| Crystal | Space group | Case | Theory | Remark | Result | experimental value |
|---|---|---|---|---|---|---|
| orthorhombic AgNaH₂O₂ | #28 | under biaxial strain of -1.2% in the (010) plane | PBEsol | - | lattice constant a 6.163 Å; lattice constant b 6.734 Å; lattice constant c 2.902 Å; density 4.547 g/cm³; mean distance to the nearest neighbour 1.404 Å; shortest distance from O to its first shell of neighbours 0.985 Å | - |
| GeSe2 | - | sheet, on the lattice of TiSe2 | r2SCAN | doubtful: the gap is so narrow that the bands may be crossed or inverted | calculated smallest direct gap 0.730 eV | - |
| Pt3CoGeSi3 | Pm | on the lattice of Pt3PdGeSi3 | PBEsol | - | density of states within about 0.2 eV of the Fermi level 0.304 states/eV per atom | - |
| trigonal AlInN₂ | #156 | +2% uniaxial strain parallel to [0001] | LDA | - | volume 13 Å³ per atom | - |
| monoclinic Al₂GaScN₄ | #6 | under biaxial strain of +1.5% in the (010) plane | PBEsol | doubtful | hole mass (harmonic mean over directions) 1.385 m_e | - |
| rock-salt GeSe | Fm-3m | - | r2SCAN | - | volume 22 Å³ per atom | GeSe (Pnma): volume = 22.91 Å³/atom (diffraction) |
| monoclinic Mn₂SiGe | #4 | - | PBE | - | net magnetic moment 0.5 μB per atom | MnSi0.5Ge0.5 (alloy, B20 cubic chiral, P213): saturation moment per atom = 0.5 μB (high-field magnetization) |
| tetragonal BaO2 | I4/mmm | -1% uniaxial strain along [100] | WC | - | hole mass (harmonic mean over directions) 2.982 m_e; energy relative to the unstrained cell 0.578 meV/atom; uniaxial stress, positive in tension -1.025 GPa | - |
| cubic HfZrPb₂O₆ | #225 | - | GW (G₀W₀@PBE) | - | calculated band gap 2.5 eV | - |
| KTaO3 | Pm-3m | - | PET-OMat-S (machine-learned potential) | - | bulk modulus 185 GPa | bulk modulus = 235 GPa (cubic perovskite, adiabatic) |
| α-bismuth monoiodide | - | +1.2% [010]/[100] shear strain | r2SCAN+D3(BJ) | - | energy relative to the unstrained cell 0.252 meV/atom; shear stress 0.166 GPa | - |
| SnPt2S6 | P-3m1 | - | LAK | - | calculated smallest direct gap 1.496 eV | - |
| In4AlBN6 | P3m1 | - | PBEsol | - | volume 13 Å³ per atom | - |
| rhombohedral Cr₂Ti₂MoN₅ | #160 | - | PBEsol | - | density of states within about 0.2 eV of the Fermi level 0.354 states/eV per atom; spin polarisation near the Fermi level -22.27 %; largest spin moment on one atom 2.314 μB | - |
| tetragonal CdCuS₂ | #115 | - | RPBE | - | density of states within about 0.2 eV of the Fermi level 0.866 states/eV per atom; mean Fermi velocity 2.674 10⁵ m/s | - |
| Zr5CuSn3 | P63/mcm | - | LDA | - | density of states within about 0.4 eV of the Fermi level 0.803 states/eV per atom | - |